| Crystal | Symmetry | Case | observed | Method | Result |
|---|---|---|---|---|---|
| Ta9C8S2 | R-3m | - | - | r2SCAN+rVV10 | volume 12.3 Å³/atom |
| FeBiSr2O6 | C2/m | - | - | DFT-r2SCAN | calculated energy band gap 0.39 eV |
| Ni6SiO8 | Fm-3m | - | - | r2SCAN+U | largest atom-resolved magnetic moment 1.66 μ_B; spontaneous magnetization 0.00 T; energy of the lowest non-ferromagnetic order relative to the ferromagnetic state -96.1 meV per magnetic atom |
| Ag3GdLi6 | C2/m | - | - | DFT-r2SCAN | density 4.61 g/cm^3; energy above the convex hull of competing phases 30 meV/atom; cohesive energy 2.32 eV atom⁻¹; density of states at the Fermi level 0.40 per eV per atom |
| AlNaS2 | Pna21 | - | - | r2SCANh | volume 22.8 Å³/atom |
| CuKO | I4/mmm | - | - | DFT-r2SCAN | O p character of the valence band edge 46 %; Cu d character of the valence band edge 50 % |
| CaIrO4 | P21/c | - | - | DFT-r2SCAN | largest atom-resolved magnetic moment 0.86 μ_B; spontaneous magnetization 0.00 T; energy of the lowest non-ferromagnetic order relative to the ferromagnetic state -63 meV per magnetic atom |
| TiCs2SiO5 | C2 | - | - | DFT-r2SCAN | density 3.86 g/cm^3; energy above the convex hull of competing phases 36 meV/atom; cohesive energy 5.55 eV atom⁻¹ |
| AlNi3NaO5 | P21/m | - | - | DFT-r2SCAN | calculated Eg (direct) 2.03 eV |
| CrMnI4 | P2/c | - | - | r2SCAN+U | magnetization M 0.00 Bohr magnetons per atom |
| NiIBr | Pnma | - | - | r2SCAN+rVV10 | E_f -0.47 eV atom⁻¹ |
| Na2Rb3H5 | Immm | - | - | DFT-r2SCAN | magnetization M 0.00 Bohr magnetons per atom |
| RhV | Pm-3m | - | - | DFT-r2SCAN | largest atom-resolved magnetic moment 1.52 μ_B; spontaneous magnetization 0.82 T; magnitude of the spin polarization at the Fermi level 77 %; energy of the lowest non-ferromagnetic order relative to the ferromagnetic state 13 meV per magnetic atom |
| PbPt3P | P4/nmm | - | - | r2SCAN+rVV10 | E_f -0.34 eV atom⁻¹ |
| Sc3YS6 | C2/m | - | - | DFT-r2SCAN | mean discharge potential against lithium with a lower cut-off of 0.05 V 0.46 V; specific capacity for lithium down to 0.05 V 644 mAh/g; volumetric change when discharged against lithium to a 0.05 V cut-off 52 % |
| As2O5 | C2/c | - | - | DFT-HSE06 | calculated Eg (direct) 4.24 eV |
| PbSb2O6 | P-31m | - | - | DFT-r2SCAN | density 6.85 g/cm^3; energy above the convex hull of competing phases -82 meV/atom; cohesive energy 4.32 eV atom⁻¹ |
| Li3FeO6 | R-3 | - | - | r2SCAN+U | E_f -1.26 eV atom⁻¹ |
| ThS2 | P63mc | - | ThS2 (Pnma): volume 22.29 Å³/atom (diffraction) | r2SCAN+rVV10 | volume 28.6 Å³/atom |
| BaPtC4N4 | P4/mmm | - | - | DFT-r2SCAN | volume 21.4 Å³/atom |
| ThTc2Ru2B4 | P42 | wavelength: 633, thickness: 10 | - | r2SCAN, for the best-conducting or the mean polarisation | ħω_p of the lowest plasmon (most conductive polarisation or polarisation average) 18.73 eV |
| MnBeLi3N4 | I-4 | - | - | DFT-PBE | density 2.71 g/cm^3; cohesive energy 4.17 eV atom⁻¹ |
| Lu2SbO3Br3 | C2/m | - | - | r2SCAN+D4 | volume 20.0 Å³/atom |
| Ca3PI3 | Pm-3m | - | - | DFT-HSE06 | calculated energy band gap 2.10 eV |